DFT results

crystal	symmetry	method	result	experimental value
Sr-In-Sn compound Sr<sub>3</sub>In<sub>2</sub>Sn<sub>9</sub>	Immm	DFT-r2SCAN	formation energy -0.28 eV/atom	-
K3Li2VF8	P-3m1	r2SCAN+U	formation energy -3.11 eV/atom	-
MgCoIr	Imma	DFT-r2SCAN	resistivity times mean free path along worst axis 17.3 ×10⁻¹⁶ Ω m²	-
magnesium gold fluoride (MgAuF<sub>6</sub>)	R-3	DFT-r2SCAN	mean Bader charge (Mg) 1.80 e; mean Bader charge (Au) 1.96 e; mean Bader charge (F) -0.63 e	-
Ta-Nb-Al compound Ta<sub>2</sub>NbAl	P4/mmm	DFT-r2SCAN	states at the Fermi level 0.48 per eV per atom	-
potassium thallium manganese chloride (KTlMnCl<sub>4</sub>)	P2<sub>1</sub>/m	r2SCAN+U+rVV10	electron density of states mass 1.2 m_e; effective density of conduction states at 300 K 3.3e+19 per cm³; distance to the next conduction band of its spin 0.15 eV; hole mass 13 m_e; hole density of states mass 10 m_e; effective density of valence states at 300 K 8e+20 per cm³	-
tantalum vanadium carbide (Ta<sub>2</sub>VC<sub>2</sub>)	C2/m	DFT-r2SCAN	resistivity times mean free path along worst axis 19.7 ×10⁻¹⁶ Ω m²	-
Tm-Ni-In compound Tm<sub>2</sub>Ni<sub>2</sub>In	Cmmm	DFT-r2SCAN	mean Bader basin volume (Tm) 16.0 Å³; mean Bader basin volume (Ni) 17.7 Å³; mean Bader basin volume (In) 29.3 Å³	-
Mg4In3Sn2	P-1	DFT-r2SCAN	elastic constant (C44) 14.4 GPa; elastic constant (C55) 14.2 GPa; elastic constant (C66) 16.3 GPa; elastic constant (C14) 2.1 GPa; elastic constant (C15) 1.1 GPa; elastic constant (C16) 0.8 GPa	-
Ni-Au-Zn compound Ni<sub>4</sub>AuZn<sub>3</sub>	Pmma	DFT-r2SCAN	plasma frequency 4.44 eV; rms Fermi velocity 4.50 ×10⁵ m/s; resistivity times mean free path 11.9 ×10⁻¹⁶ Ω m²; lowest plasma frequency 4.05 eV; highest plasma frequency 4.65 eV; resistivity times mean free path along best axis 10.8 ×10⁻¹⁶ Ω m²	-
lanthanum magnesium silicide (LaMgSi)	C2/m	DFT-r2SCAN	states at the Fermi level 0.39 per eV per atom	-
thallium copper palladium fluoride (Tl<sub>2</sub>CuPdF<sub>6</sub>)	I4/mmm	DFT-r2SCAN	volume 14.9 Å³/atom	-
silver copper chromium oxide (AgCu<sub>3</sub>Cr<sub>4</sub>O<sub>12</sub>)	Im-3	r2SCAN+U	elastic constant (C11) 379 GPa; elastic constant (C12) 149 GPa; elastic constant (C44) 96.3 GPa	-
rubidium neptunium fluoride (Rb<sub>3</sub>NpF<sub>6</sub>)	C2	DFT-r2SCAN	volume 22.1 Å³/atom	-
silver bismuth bromide (AgBiBr<sub>4</sub>)	P2/m	r2SCAN+rVV10	hole density of states mass 4.4 m_e; effective density of valence states at 300 K 2.3e+20 per cm³; distance to the next valence band 0.39 eV	-
Co-Rh-Ir compound CoRhIr<sub>4</sub>	Pmmn	DFT-r2SCAN	calculated band gap with spin-orbit coupling 0.00 eV	-
Cs2SrCd2O4	C2/m	DFT-HSE06	calculated least direct gap 2.84 eV; calculated band gap with spin-orbit coupling 2.81 eV	-
AgSbOS	P2<sub>1</sub>	DFT-r2SCAN	mean Bader basin volume (Ag) 23.0 Å³; mean Bader basin volume (Sb) 22.7 Å³; mean Bader basin volume (O) 15.6 Å³; mean Bader basin volume (S) 25.0 Å³	-
potassium neptunium hafnium sulfide (K<sub>3</sub>Np<sub>2</sub>HfS<sub>6</sub>)	C2/m	r2SCAN+rVV10	calculated band gap with spin-orbit coupling 0.00 eV	-
V3Cr2Ga3	Imm2	DFT-r2SCAN	volume 14.1 Å³/atom	-
C6H16Cl2P2Sn	P-1	r2SCAN+rVV10	mean Bader basin volume (Sn) 27.9 Å³; mean Bader basin volume (C) 12.0 Å³; mean Bader basin volume (P) 12.1 Å³; mean Bader basin volume (H) 6.3 Å³; mean Bader basin volume (Cl) 32.6 Å³	-
SrCr2O4	P21/m	r2SCAN+U	volume 12.1 Å³/atom	SrCr2O4 (Pmmn): volume 12.51 Å³/atom (diffraction)
lithium titanium molybdenum oxide (LiTiMoO<sub>4</sub>)	Cmcm	r2SCAN+U	calculated band gap 3.08 eV	-
rhodium platinum antimonide (RhPt<sub>3</sub>Sb<sub>8</sub>)	R-3	DFT-r2SCAN	permittivity at 633 nm (ε1) 19; permittivity at 633 nm (ε2) 29	-